Calculated properties

ceria (ceric oxide), +1.5% (001) biaxial strain, out-of-plane dimension fixed by HSEsol -> calculated smallest direct gap 3.493 eV [experimental value: unstrained CeO2 (cubic fluorite, Fm-3m): smallest direct gap = 3.27 eV (powder, UV-vis absorption)]
tetragonal AlB3N4 (P-4m2), -2.25% (100) biaxial strain, out-of-plane dimension fixed by PBE+D3(BJ) -> calculated smallest direct gap 3.227 eV
Al (aluminium), biaxial ε∥ = +1%, (110) plane by PBE+D3(BJ) (remark: doubtful: the k-mesh, or the interpolation on it, may be too coarse) -> volume 16.0 Å³ per atom [experimental value: unstrained Al (Fm-3m): volume = 16.41 Å³/atom (diffraction)]
GaN (gallium mononitride), at 12 gigapascals by PBEsol -> bulk modulus 241 GPa [experimental value: GaN (wurtzite, P63mc) at ambient pressure: bulk modulus = 195 GPa]
rhombohedral potassium metaniobate (R3m), +1% strain along [0001], no Poisson relaxation by HSE06@PBE -> calculated band gap 4.07 eV
trigonal AlBP2 (P3m1) by PBEsol -> bulk modulus 108 GPa
tetragonal TiNbCN (P4/mmm) by r2SCAN -> volume 10.4 Å³ per atom
tetragonal SnSi2 (I41/amd) by PBEsol -> density of states within about 0.4 eV of the Fermi level 0.323 states/eV per atom, highest zone-centre vibration of the computed cell 351.7 cm⁻¹
zinc-blende CdS (F-43m) by PBEsol -> shear modulus (Hill average) 17.53 GPa, Young's modulus (Hill average) 47.94 GPa, energy relative to the wurtzite structure 1.68 meV/atom, Poisson's ratio (Hill average) 0.367, longitudinal speed of sound in a polycrystal 4.146 km/s [experimental value: CdS (P63mc): shear modulus = 15 GPa; CdS (hexagonal, P63mc): Young's modulus = 42 GPa (293 K, polycrystal average from single-crystal data), Poisson's ratio = 0.38 (293 K, polycrystal average from single-crystal data); CdS (hexagonal, point group 6mm, P63mc): longitudinal speed of sound = 4500 m/s (single crystal, extensional mode)]
HfTiB4 (Pmmm) by MS2 -> density of states within about 0.4 eV of the Fermi level 0.119 states/eV per atom
tetragonal ScYN2 (P4/nmm) by MACE-MPA-0 (machine-learned potential) -> lowest optical phonon at the zone centre (negative if imaginary) 104.4 cm⁻¹
tetragonal TiTaCN (P4/mmm) by PBEsol -> lowest optical phonon at the zone centre (negative if imaginary) 216.7 cm⁻¹, resistivity from phonons at 300 K (in the basal plane) 19.11 μΩ cm, resistivity from phonons at 300 K (along c) 15.01 μΩ cm, electron-phonon coupling constant λ 0.809, electrons' mean free path at 300 K 4.540 nm
rhombohedral CaCN2 (calcium carbodiimide) (R-3m), at 5 gigapascals by PET-OMAD-S (machine-learned potential) -> volume 13.4 Å³ per atom [experimental value: CaCN2 (R-3m) at ambient pressure: volume = 14.54 Å³/atom (diffraction)]
NbRu2Al (P4/mmm) by PBEsol -> bulk modulus 239 GPa
cubic InB3N4 (P-43m) by r2SCAN -> mean electron mass 0.82 electron masses
cooperite (platinous sulfide), -2.25% strain along [001], no Poisson relaxation by GFN1-xTB (tight binding) (remark: doubtful: it relaxed to a cell whose proportions differ from the given one's by over 8%) -> energy relative to the unstrained cell 7.389 meV/atom, uniaxial stress, positive in tension -5.847 GPa